Calculated properties

Task: estimate the r2SCAN result for Ca2AlVO6 (R-3).
Answer: V/N 10.3 Å³ per atom

Task: estimate the r²SCAN+rVV10 result for Rb3BAs2 (C2/c).
Answer: V/N 33.9 Å³ per atom
Measurements on it find a volume of 34.62 Å³/atom (diffraction).

Task: estimate the r²SCAN+D4 result for AlGeTe3 (C2/m, No. 12).
Answer: V/N 30.2 Å³ per atom

Task: estimate the r²SCAN+D4 result for SiIBr (Pnma, No. 62).
Answer: V/N 34.9 Å³ per atom

Task: estimate the r2SCAN result for La4RuS3 (Pm-3m, No. 221).
Answer: V/N 25.6 Å³ per atom

Q: What does r²SCAN+rVV10 give for Na3AuSe2 (R-3c, No. 167)?
A: The V/N is 25.2 Å³ per atom.

Task: estimate the r2SCAN result for Li5Pt3B (P-62m, No. 189).
Answer: V/N 12.5 Å³ per atom

Task: estimate the r2SCAN result for BaNiP (P63/mmc, No. 194).
Answer: V/N 22.0 Å³ per atom

Task: estimate the r2SCAN result for AlICl4 (C2/c, No. 15).
Answer: V/N 29.4 Å³ per atom

Q: What does r2SCAN give for Mo2RuB2 (P4/mbm, No. 127)?
A: The V/N is 11.0 Å³ per atom.

Task: estimate the r2SCAN result for InGa11B4O24 (Pm).
Answer: V/N 9.4 Å³ per atom

Q: What does PBEsol give for PbMgTa2O6 (R3, No. 146)?
A: The V/N is 12.3 Å³ per atom.

Task: estimate the r2SCAN result for U2WRuB8 (Amm2, No. 38) (spin polarisation off).
Answer: V/N 10.2 Å³ per atom

Q: What does r2SCAN give for RbAu (P63/mmc, No. 194)?
A: The V/N is 37.5 Å³ per atom.
In experiments on RbAu (Pm-3m), the volume is 34.41 Å³/atom (293 K, diffraction).

Q: What does r²SCAN+rVV10 give for BiI3 (Cmcm, No. 63)?
A: The V/N is 39.9 Å³ per atom.
Experiment gives BiI3 (R-3) a volume of 42.23 Å³/atom (diffraction).

Task: estimate the r2SCAN result for LiCdInO3 (Imm2).
Answer: V/N 11.8 Å³ per atom

Q: What does HSE06 give for Tl3AlF6 (I4/mmm, No. 139)?
A: The V/N is 18.9 Å³ per atom.

Q: What does HSE06 give for Li3NbO4 (C2, No. 5)?
A: The V/N is 9.2 Å³ per atom.
Measurements on Li3NbO4 (C2/m) find a volume of 9.48 Å³/atom (300 K, diffraction).

Task: estimate the r²SCANh result for ilmenite-type ZnTiO3 (R-3).
Answer: V/N 10.2 Å³ per atom

Q: What does r2SCAN give for IrZn (P-6m2, No. 187)?
A: The V/N is 13.8 Å³ per atom.

Q: What does HSE06 give for LuAgPo2 (P3m1, No. 156)?
A: The V/N is 34.1 Å³ per atom.

Q: What does r2SCAN give for tetragonal perovskite KBiTi2O6?
A: The V/N is 11.9 Å³ per atom.

Task: estimate the r2SCAN result for L12 Pt3Zn (Pm-3m).
Answer: V/N 14.8 Å³ per atom
Measurements on Pt3Zn (Pm-3m) find a volume of 14.75 Å³/atom (diffraction).

Q: What does PBE give for rocksalt TbTe?
A: The V/N is 29.5 Å³ per atom.
Experimentally, TbTe (Fm-3m) has a volume of 28.40 Å³/atom (diffraction).

Task: estimate the r2SCAN result for ScPdH3 (Cmcm, No. 63).
Answer: V/N 9.0 Å³ per atom

Q: What does r²SCAN+rVV10 give for LiCuGe (P4/nmm, No. 129)?
A: The V/N is 15.2 Å³ per atom.

Q: What does r2SCAN give for BaCo2In6Ga3 (P6/mmm, No. 191)?
A: The V/N is 21.0 Å³ per atom.

Q: What does r²SCAN+rVV10 give for In2S3 (Fddd, No. 70)?
A: The V/N is 22.6 Å³ per atom.
Measurements on In2S3 (R-3c) find a volume of 21.83 Å³/atom (diffraction).

Q: What does r2SCAN give for Zr2Co (I4/mcm, No. 140)?
A: The V/N is 18.6 Å³ per atom.
When it is measured, the volume is 18.62 Å³/atom (diffraction).

Task: estimate the HSE06+D3 result for SnSe (Pnma, No. 62).
Answer: V/N 25.1 Å³ per atom
Measurements on SnSe (Fm-3m) find a volume of 27.27 Å³/atom (diffraction).

Task: estimate the r2SCAN result for NaCd(SCN)3 (P63/m).
Answer: V/N 26.8 Å³ per atom

Task: estimate the r2SCAN result for ScIr2In (Fm-3m, No. 225).
Answer: V/N 16.5 Å³ per atom